Simulation summary

Crystal	Symmetry	System	measured	Theory	Remark	Result
ZrFeCo	No. 74	-	-	r2SCAN	-	density 7.915 g/cm³; mean NN distance 2.588 Å; lattice parameter a 4.901 Å; b-axis lattice constant 5.123 Å; lattice parameter c 6.885 Å; mean Zr-site bond distance (CN = 16) 2.943 Å
TiNiCu₂	No. 216	-	-	RPA@r2SCAN	-	heat of formation -0.15 eV/atom
La2MnCo3P4	P-4m2	on the lattice of La2MnIr3P4	-	PBEsol	-	stiffness matrix element C13 48.62 GPa; stiffness matrix element C33 158.8 GPa; stiffness matrix element C44 78.22 GPa; largest local magnetic moment (spin contribution) 2.992 μ_B; Poisson's ratio (Voigt–Reuss–Hill average) 0.212; speed of sound (longitudinal, polycrystalline) 5.081 km/s
Cs₂KVCl₆	No. 225	-	-	LDA	doubtful: the average over energy may be far from the value at the Fermi level itself, and can even change the other way	density of electronic states g(E) within roughly 0.2 eV on either side of the Fermi level 0.777 states/eV per atom
In3PAsSb	Pm	-	-	r2SCAN	-	minimum first-shell distance around As 2.606 Å; maximum first-shell As–neighbour separation r_max 2.691 Å
Ta₂NbW₂Mo₄	No. 12	-	-	rVV10	-	calculated Eg 0.00 eV
SnSe	I4/mmm	-	SnSe (Fm-3m): volume 27.27 Å³/atom (diffraction)	rev-vdW-DF2	-	mean atomic volume 28.9 Å^3/atom
Ga₂AlN₃	No. 21	-	Ga2AlN3 (alloy, P63mc): band gap 4.09 eV (film, photoluminescence peak)	DD-PBE0	-	calculated Eg 3.98 eV
Ag₃Cu₄	No. 139	-	-	r2SCAN	-	heat of formation 0.05 eV/atom
Ba₃La₃LuO₉	No. 146	-	-	HSE12	-	calculated Eg^dir 4.923 eV
IrPt2PdSi4	Pm	-2.4% uniaxial strain along [001]	-	PET-OMAD-S (machine-learned potential)	-	energy relative to the unstrained structure 4.862 meV per atom; uniaxial stress (tension positive) -4.338 GPa
ZrGeSi₂O₈	No. 6	-	-	MACE-MPA-0 (machine-learned potential)	-	heat of formation -2.60 eV/atom